First-principles data

We ran r²SCAN+rVV10 on SrLiP (Pnma) and found that its crystal density is 3.24 g cm⁻³, its energy relative to competing phases is -68 meV atom⁻¹ and its atomisation energy per atom is 3.53 eV/atom.
When YbRu2Ge2 (I4/mmm) is calculated with r²SCAN, the volume per atom is 17.7 Å3/atom.
We ran r²SCAN on Pb<sub>2</sub>TlTe<sub>2</sub>Cl (I4/mmm) and found that its volume per atom is 34.9 Å3/atom.
We ran r²SCAN on ordered LaGa<sub>0.5</sub>Al<sub>0.5</sub>O<sub>3</sub> (R-3) and found that its volume per atom is 11.3 Å3/atom.
When BaI<sub>2</sub>O<sub>6</sub> (Cm) is calculated with at 0 K, r²SCAN+rVV10, the largest linear electro-optic coefficient at constant strain is 17.56 pm/V, the maximum n³r (clamped) is 115.8 pm/V and the maximum clamped electro-optic figure of merit n³r/ε (ε along the field) is 14.23 pm/V.
We ran r²SCAN on CaSiF₆ (R3̄, No. 148) (remark: without LO-TO splitting) and found that its maximum zone-center phonon frequency (no LO-TO splitting) is 725 cm-1.
When TeBr2Cl2 (I-42m) is calculated with r²SCAN+rVV10 with independent particles and HSE06's gap, at long wavelengths, the long-wavelength birefringence in the independent-particle approximation is 0.134 and the index of refraction n(λ → ∞) at the independent-particle level is 2.21.
We ran HSE on BaSnB<sub>2</sub>O<sub>6</sub> (R-3) and found that its calculated smallest direct gap is 6.07 eV.
We ran a learned potential, which relaxed it where DFT didn't on Zr<sub>3</sub>YN<sub>2</sub> (P6<sub>3</sub>/mmc) and found that its MLIP-relaxed volume is 16.69 Å3/atom, its E<sub>form</sub> (relaxed and evaluated with an ML potential) is -1.242 eV/atom and its E<sub>hull</sub> (ML potential only, no DFT relaxation) is 87 meV atom⁻¹.
When Be<sub>3</sub>Th<sub>4</sub>C<sub>5</sub> (Pmm2) is calculated with r²SCAN, from the optical spectrum, the Drude plasma frequency is 3.11 eV.
When NaI (F-43m) is calculated with HSE, the calculated smallest direct gap is 4.86 eV. In experiments on NaI (Fm-3m), the optical gap is 5.6 eV (lowest absorption peak).
When Zn<sub>4</sub>TeCl<sub>6</sub> (F-43m) is calculated with r²SCAN, the pressure derivative of the average refractive index (dn/dP) is 20.26 10⁻³ per GPa, the max. stress optical coefficient (SOC) is 43.7 per TPa, the maximum M<sub>2</sub> (longitudinal acoustic mode) is 14.13 10⁻¹⁵ s³/kg and the maximum n⁷p²/(ρv) for Brillouin scattering is 210.5 10⁻⁹ m² s/kg.
We ran r²SCAN+rVV10 on ordered Ta<sub>0.5</sub>Nb<sub>0.5</sub>Te<sub>3</sub> (Pm) and found that its maximum plasma frequency over all directions is 4.96 eV and its average in-plane plasma frequency is 3.84 eV.
We ran r²SCAN+rVV10 on VRbCl<sub>6</sub> (R-3) and found that its ε<sub>s</sub> is 12.1.
When Li4PdCd3 (I4/mmm) is calculated with r²SCAN, the volume per atom is 16.3 Å3/atom.
We ran r²SCAN, of the electrons alone, at long wavelengths on BeLi<sub>2</sub>F<sub>4</sub> (Pnma) and found that its birefringence Δn is 0.011 and its n is 1.287. In the lab, BeLi2F4 (rhombohedral, R-3) shows a size of the birefringence of 0.006 and a refractive index of 1.3.